{"formula": "CsP2IO8", "sg": "C2/m", "xc": "r2SCAN meta-GGA", "average volume per atom [Å3/atom]": 16.6}
{"formula": "CuMg6MnO8", "sg": "P4/mmm", "xc": "r²SCAN+U", "average volume per atom [Å3/atom]": 9.5}
{"formula": "SrCaCuF6", "sg": "P-31c", "xc": "r2SCAN meta-GGA", "average volume per atom [Å3/atom]": 15.4}
{"formula": "C9H12O8Zn", "sg": "P-1", "xc": "r²SCAN+rVV10", "average volume per atom [Å3/atom]": 9.1}
{"formula": "YPd6Cu6", "sg": "Immm", "xc": "r2SCAN meta-GGA", "average volume per atom [Å3/atom]": 14.2}
{"formula": "Ta2VPt", "sg": "Ama2", "xc": "r2SCAN meta-GGA", "average volume per atom [Å3/atom]": 16.2}
{"formula": "BaRhIn3Sn", "sg": "Pmma", "xc": "r2SCAN meta-GGA", "average volume per atom [Å3/atom]": 26.1}
{"formula": "CsLiNpO3", "sg": "Cmcm", "xc": "r²SCAN+U", "average volume per atom [Å3/atom]": 17.5}
{"formula": "CsLiPuCl6", "sg": "P-31c", "xc": "r²SCAN+rVV10", "average volume per atom [Å3/atom]": 33.2}
{"formula": "SrMgCu2Ga2", "sg": "P-3m1", "xc": "r2SCAN meta-GGA", "average volume per atom [Å3/atom]": 19.5}
{"formula": "Ca2TaWN5", "sg": "Cmc21", "xc": "r2SCAN meta-GGA", "average volume per atom [Å3/atom]": 13.4}
{"formula": "SrCa12Mg6", "sg": "R-3", "xc": "r2SCAN meta-GGA", "average volume per atom [Å3/atom]": 36.6}
{"formula": "HfNbB2", "sg": "Amm2", "xc": "r2SCAN meta-GGA", "average volume per atom [Å3/atom]": 12.1}
{"formula": "Co(O2)F2", "sg": "P2/c", "xc": "r²SCAN+U+rVV10", "average volume per atom [Å3/atom]": 13.6}
{"formula": "NaTlBeF4", "sg": "P21/m", "xc": "r²SCAN+rVV10", "average volume per atom [Å3/atom]": 13.7}
{"formula": "Tl2CeU3O12", "sg": "R-3m", "xc": "r2SCAN meta-GGA", "average volume per atom [Å3/atom]": 20.1}
{"formula": "Heusler Fe2TiGa", "xc": "r2SCAN meta-GGA", "average volume per atom [Å3/atom]": 13.2, "experiment": "volume = 12.54 Å³/atom (diffraction)"}
{"formula": "Ti3VN", "sg": "Pm-3m", "xc": "r2SCAN meta-GGA", "average volume per atom [Å3/atom]": 13.9}
{"formula": "FrNb(AsO4)2", "sg": "C2/m", "xc": "r2SCAN meta-GGA", "average volume per atom [Å3/atom]": 18.4}
{"formula": "SnAtBr", "sg": "Pnma", "xc": "r²SCAN+rVV10", "average volume per atom [Å3/atom]": 35.5}
{"formula": "Pr2MgGe2", "sg": "P4/mbm", "xc": "r2SCAN meta-GGA", "average volume per atom [Å3/atom]": 25.1, "experiment": "volume = 24.42 Å³/atom (diffraction)"}
{"formula": "SrPd4CuSb2", "sg": "R-3m", "xc": "r2SCAN meta-GGA", "average volume per atom [Å3/atom]": 19.8}
{"formula": "(N2H5)(BF4)", "sg": "C2/c", "xc": "r²SCAN+rVV10", "average volume per atom [Å3/atom]": 8.0, "experiment": "volume = 8.66 Å³/atom (200 K, diffraction)"}
{"formula": "C17H12N2O4", "sg": "P-1", "xc": "r²SCAN+rVV10", "average volume per atom [Å3/atom]": 9.8}
{"formula": "Cu2ZnO3", "sg": "Pmmn", "xc": "r2SCAN meta-GGA", "average volume per atom [Å3/atom]": 10.2}
{"formula": "YSe2", "sg": "P21/c", "xc": "r2SCAN meta-GGA", "average volume per atom [Å3/atom]": 23.3}
{"formula": "ZrAu4Ga2", "sg": "R-3m", "xc": "r2SCAN meta-GGA", "average volume per atom [Å3/atom]": 18.5}
{"formula": "NaPdUS3", "sg": "Cmcm", "xc": "r2SCAN meta-GGA", "average volume per atom [Å3/atom]": 21.6}
{"formula": "Co3Ni5", "sg": "Pmm2", "xc": "r2SCAN meta-GGA", "average volume per atom [Å3/atom]": 10.6}
{"formula": "KBiMgBr6", "sg": "P312", "xc": "r²SCAN+rVV10", "average volume per atom [Å3/atom]": 33.9}
{"formula": "Ba2AcNpN4", "sg": "P2/m", "xc": "r2SCAN meta-GGA", "average volume per atom [Å3/atom]": 19.5}
{"formula": "MnFeNb4O12", "sg": "P21", "xc": "r²SCAN+U", "average volume per atom [Å3/atom]": 11.7}